Calculated properties

* KLiTiF5 in P4/nmm: r2SCAN+U bulk modulus 51 GPa
* Gd2IrO5 in C2/m: r2SCAN meta-GGA volume 13.9 Å³ per atom
* CuGaO3 in P21/c: r2SCAN meta-GGA density 6.32 g/cm³, energy above competing phases 48 meV/atom, cohesive energy 4.36 eV/atom
* Sr4Ni2O7 in P21/c: r2SCAN+U shear modulus 61 GPa, Young's modulus 154 GPa
* nickel dithiocyanate (Ni(SCN)2) in C2/m: HSE06 hybrid DFT calculated band gap 2.80 eV; vs measured: band gap = 2.5 eV (powder, diffuse reflectance)
* GdAlO3 perovskite in Pnma: r2SCAN meta-GGA lead of the best altermagnetic order over the best other -0.9 meV per magnetic atom
* manganese(II) tellurite (MnTeO3) in Pnma, (001) facet: r2SCAN+U ionization energy 5.50 eV
* NaNiMn12Fe3W6O36 in P1: r2SCAN+U, by a search for non-collinear orders net moment with spins free to turn 43.00 μB per formula unit
* Cu3ZrO5 in P-1: r2SCAN meta-GGA formation energy -1.56 eV per atom
* Fe2Al5 in P4/mmm: r2SCAN meta-GGA magnetic moment 0.00 μB per atom
* Nb3Cr2In in P-1: r2SCAN meta-GGA density 8.10 g/cm³, energy above competing phases 78 meV/atom, cohesive energy 4.76 eV/atom, states at Fermi level 0.50 per eV per atom
* LaSc3Si3 in Immm: r2SCAN meta-GGA (remark: the magnetic order is undecided) largest atomic moment 0.25 μB, magnetisation 0.00 T, size of the spin polarisation at Fermi level 0.00 %, lead of parallel spins over the best other order -1 meV per magnetic atom
* HfInGa2 in Cmcm: r2SCAN meta-GGA density 9.19 g/cm³, energy above competing phases 17 meV/atom, cohesive energy 3.97 eV/atom, states at Fermi level 0.32 per eV per atom
* Sn2(PO4)F in P21/c: r2SCAN+rVV10 magnetic moment 0.00 μB per atom
* Tl3PbNi4O14 in Pmma: r2SCAN meta-GGA (remark: the magnetic order is undecided) magnetic moment 0.05 μB per atom
* Cu2VO5 in Pnnm: HSE06 hybrid DFT calculated least direct gap 2.00 eV, density 4.00 g/cm³, energy above competing phases 123 meV/atom